DFT (r2SCAN) predicts that MnIr₂ intermetallic (Cmmm, No. 65) (ε_[010] = +2.4%, uniaxial) has a theoretical band gap of 0.00 eV.
optB86b-vdW predicts that BaCe2Se3 (P-3m1) has a theoretical band gap of 0.00 eV.
DFT-LDA gives NiCuZnAl intermetallic (P4mm, No. 99) (constrained to the PdCuZnAl lattice) a theoretical band gap of 0.00 eV.
MS0 gives TaNbPt8 (P4/m) a theoretical band gap of 0.00 eV.
optB88-vdW gives the hafnium zirconium ruthenium antimonide HfZrRu₂Sb₂ (P4̄m2, No. 115) (ε_[110] = -1.2%, uniaxial) a theoretical band gap of 0.00 eV.
DFT-LDA predicts that Rb₂TeF₄Br₂ (I4/mmm, No. 139) has a theoretical band gap of 2.29 eV.
GW (G₀W₀@r2SCAN) gives the cadmium manganese titanium oxide CdMn₂TiO₆ (R3, No. 146) (constrained to the CdMn₂SnO₆ lattice) a theoretical band gap of 2.22 eV.
GW (G₀W₀@HSE06) predicts that Zn₂Cd₂SSe₂Te (Cm, No. 8) has a theoretical band gap of 1.82 eV.
hybrid DFT (HSE06) predicts that SiC (P3m1, No. 156) (ε_biax = -1.5% in the (112̄0) plane) has a theoretical band gap of 2.46 eV. When unstrained SiC (6-layer polytype, P63mc) is measured, the band gap is 3.02 eV (optical).
DFT (r2SCAN) predicts that the francium molybdenum silver chloride Fr₂MoAgCl₆ (Fm3̄m, No. 225) (constrained to the Fr₂MoAgBr₆ lattice) has a theoretical band gap of 1.39 eV.
M08-SO gives MgMnC₂O₆ (R3̄, No. 148) (ε_biax = -1% in the (101̄0) plane) a theoretical band gap of 9.17 eV.
hybrid DFT (HSE06) gives the strontium aluminum selenide Sr₃Al₂Se₆ (I4/mmm, No. 139) a theoretical band gap of 0.00 eV.
mBEEF predicts that the cadmium mercury sulfide Cd₃Hg₂S₅ (I4̄m2, No. 119) has a theoretical band gap of 0.99 eV.
r2SCAN+D3(BJ)-ATM gives the potassium lutetium ruthenium hydride KLuRuH₆ (F4̄3m, No. 216) a theoretical band gap of 2.75 eV.
hybrid DFT (HSE06) predicts that ZrIrAgIn (F-43m) has a theoretical band gap of 0.00 eV.
HISS+SOC predicts that the thallium cadmium chloride Tl₃Cd₂Cl₇ (I4/mmm, No. 139) has a theoretical band gap of 4.31 eV.
HSEsol gives RhPdZnIn (Cmm2) a theoretical band gap of 0.00 eV.
DFT (PBEsol) gives FeIr2Cd3 (P4/mmm) (remark: not the ground state) a theoretical band gap of 0.00 eV.
hybrid DFT (HSE06) gives InTaO4 (Cmmm) (+3% shear strain between [010] and [100]) a theoretical band gap of 4.16 eV.
RS-DDH predicts that KHSe (Ama2, No. 40) has a theoretical band gap of 5.35 eV.
hybrid DFT (HSE06) predicts that the magnesium cadmium zinc oxide Mg₂CdZnO₄ (P4̄m2, No. 115) (+3% biaxial strain in (001), no Poisson relaxation) has a theoretical band gap of 2.78 eV.
DFT (r2SCAN) gives the cadmium zinc sulfide CdZnS₂ (P4̄m2, No. 115) (ε_[001] = -0.8%, uniaxial) a theoretical band gap of 1.94 eV.
N12-SX predicts that CsVN2 (Fd-3m) has a theoretical band gap of 1.30 eV.
r2SCAN0 gives the cadmium mercury zinc selenide Cd₂Hg₂ZnSe₅ (R3m, No. 160) (ε_biax = -1.2% in the (101̄0) plane) a theoretical band gap of 1.44 eV.